Simulation summary

When FeSi2 (No. 64) is calculated with evGW0, the computed VBM–CBM gap is 0.94 eV. Experimentally, FeSi2 (Cmce) has a band gap of 0.81 eV (beta (orthorhombic), single crystal, 4 K, optical transmission).
We ran DD-r2SCANH with spin-orbit coupling on CaBiO2I (No. 107) and found that its computed VBM–CBM gap is 3.13 eV.
We ran evGW0 on Ba4Y3F17 (No. 1) and found that its computed VBM–CBM gap is 11.47 eV.
When YAl2Si2 (No. 164) is calculated with r2SCAN meta-GGA, the computed VBM–CBM gap is 0.00 eV. Experimentally, it has a band gap of 0 eV (CaAl2Si2 type, a metal, no gap).
We ran HSE06 hybrid DFT on RbY(SeO3)2 (Pnma) and found that its computed VBM–CBM gap is 5.62 eV.
We ran r2SCAN meta-GGA on ordered Ge0.125Si0.875 (No. 160) and found that its computed VBM–CBM gap is 0.73 eV.
When ordered Mg0.5Cd0.5O (No. 166) is calculated with r2SCAN meta-GGA, the computed VBM–CBM gap is 2.06 eV.
We ran HSE06 hybrid DFT on In3AsP2 (Cc) and found that its computed VBM–CBM gap is 1.07 eV.
When ordered GeTe0.8Se0.2 (No. 139) is calculated with HSE06 hybrid DFT, the computed VBM–CBM gap is 0.34 eV.
We ran HSE06 hybrid DFT on beta-Gd2Mo3O12 (No. 113) and found that its computed VBM–CBM gap is 5.09 eV.
When CaHI (No. 129) is calculated with DD-r2SCANH with spin-orbit coupling, the computed VBM–CBM gap is 4.85 eV.
When Rb2Se2O7 (No. 15) is calculated with G0W0 with spin-orbit coupling, the computed VBM–CBM gap is 7.11 eV.
We ran HSE06 hybrid DFT on SnSbTe3 (No. 11) and found that its computed VBM–CBM gap is 0.00 eV.
When BeCdSn2P4 (No. 82) is calculated with HSE06 hybrid DFT, the computed VBM–CBM gap is 1.59 eV.
We ran r2SCAN meta-GGA on NbNiB3 (No. 63) and found that its computed VBM–CBM gap is 0.00 eV.
We ran r2SCAN meta-GGA on Ta3SiN (No. 63) and found that its computed VBM–CBM gap is 0.00 eV.
When ordered Ba3Sb0.5P1.5 (No. 11) is calculated with G0W0 with spin-orbit coupling, the computed VBM–CBM gap is 1.37 eV.
We ran r2SCAN meta-GGA on LiPd4Zn8 (No. 139) and found that its computed VBM–CBM gap is 0.00 eV.
We ran HSE06 hybrid DFT on Cs2GeO2Se (No. 57) and found that its computed VBM–CBM gap is 3.28 eV.
We ran HSE06 hybrid DFT on InAlTe3 (No. 9) and found that its computed VBM–CBM gap is 1.61 eV.
We ran r2SCAN meta-GGA on K2HfO3 (No. 62) and found that its computed VBM–CBM gap is 4.32 eV.
When CaI2·2H2O (No. 12) is calculated with DD-r2SCANH with spin-orbit coupling, the computed VBM–CBM gap is 6.48 eV.
When MgCd2ZnTe4 (No. 82) is calculated with HSE06 hybrid DFT, the computed VBM–CBM gap is 2.08 eV.
We ran r2SCAN meta-GGA on Ca2CdAs2 (No. 8) and found that its computed VBM–CBM gap is 1.16 eV. Experiment gives it a band gap of 1.0 eV (UV/vis absorption).
We ran DD-RSH-CAM with spin-orbit coupling on Ga2GeSe (I-42d) and found that its computed VBM–CBM gap is 1.31 eV.
We ran DD-r2SCANH with spin-orbit coupling on BaZrN2 (No. 129) and found that its computed VBM–CBM gap is 2.30 eV. Measurements on it find a band gap of 1.97 eV (polycrystal, optical absorption edge).
We ran DD-RSH-CAM on B-type Sc2O3 (No. 12) and found that its computed VBM–CBM gap is 6.43 eV. Experiment gives Sc2O3 (Ia-3) an optical gap of 5.65 eV (polycrystal, Tauc analysis of the UV absorption edge).
When zinc-blende GaAs (No. 216) is calculated with HSE06 hybrid DFT, the computed VBM–CBM gap is 1.45 eV. Experimentally, GaAs (F-43m) has a band gap of 1.4 eV (zincblende).
We ran DD-r2SCANH with spin-orbit coupling on SrZn2O3 (No. 71) and found that its computed VBM–CBM gap is 4.00 eV.
When Bi2SeS2 (Pnma) is calculated with HSE06 hybrid DFT, the computed VBM–CBM gap is 1.81 eV.
We ran HSE06 hybrid DFT on In2SbP (I-42d) and found that its computed VBM–CBM gap is 0.76 eV.
When wurtzite-derived Zn2PN3 is calculated with HSE06 hybrid DFT, the computed VBM–CBM gap is 4.17 eV. Measurements on it find a band gap of 3.8 eV (powder, 295 K, diffuse reflectance).